compound & symmetry & system & theory & remark & calculated minimum direct energy gap [eV] & measured \\
\hline
ErPdSb & F$\bar{4}$3m & - & HSE06+D3 & 4f levels left out & 1.43 & - \\
monoclinic aluminium molybdate & - & - & B3LYP & - & 5.64 & - \\
indium monoiodide (InI) & Cmcm & - & r²SCANh & - & 2.04 & - \\
Rb3Ta2AsS11 & Cc & - & AM05 & - & 1.93 & optical gap 2.21 eV (powder, electronic absorption spectroscopy) \\
cubic perovskite barium tin oxide & - & - & revPBE & - & 0.80 & smallest direct gap 3.5 eV (single crystal, onset of direct absorption, approximate, ellipsometry) \\
KV$_{2}$O$_{4}$(IO$_{3}$)$_{3}$ & Ima2 & using the r²SCAN-relaxed structure & HISS & - & 3.32 & - \\
2H-tungsten(IV) selenide & P6$_{3}$/mmc & geometry optimized at the r²SCAN+rVV10 level & G0W0@HSE06 & - & 2.01 & smallest direct gap 1.62 eV (spectroscopic ellipsometry) \\
rhombohedral antimony(III) iodide & R$\bar{3}$ & geometry optimized at the r²SCAN+rVV10 level & HSE & - & 2.61 & band gap 2.2 eV \\